ordered In₀.₈Ga₀.₂P (P2₁) / r2SCAN meta-GGA / net spin moment 0.00 Bohr magnetons per atom
NaAlSi (F4̄3m) / r2SCAN meta-GGA / atomic volume 20.4 Å³ per atom; vs experiment: NaAlSi (P4/nmm): volume 21.03 Å³/atom (diffraction)
Pa₂Ru₂Sn (P4/mbm), compare: mixture / DFT-LDA / volume in the local-density approximation 19.71 Å³ per atom / LDA-calculated formation enthalpy ΔHf at 0 K -0.551 eV per atom
Sr₂Cu₆P₅ (I4/mmm) / GGA-PBE / atomic volume 16.1 Å³ per atom; vs experiment: volume 16.06 Å³/atom (293 K, diffraction)
Li₅ReO₆ (C2/m) / GGA-PBE / net spin moment 0.00 Bohr magnetons per atom
rhombohedral WS₂ / HSE06 hybrid DFT / calculated electronic band gap 1.63 eV; vs experiment: optical gap 2.07 eV (3R)
NaNbMo₂Se₃ (P2₁/m) / r2SCAN meta-GGA / maximum on-site magnetic moment 0.09 μ_B / saturation magnetic polarisation Js 0.02 T / magnitude of the spin polarization at the Fermi level 2 % / lowest energy among non-FM spin configurations, referenced to FM 1 meV per magnetic atom
(ClO₂)IrF₆ (Pmmn) / r2SCAN+rVV10 (remark: the magnetic order is undecided) / maximum on-site magnetic moment 0.91 μ_B / saturation magnetic polarisation Js 0.00 T / lowest energy among non-FM spin configurations, referenced to FM -1 meV per magnetic atom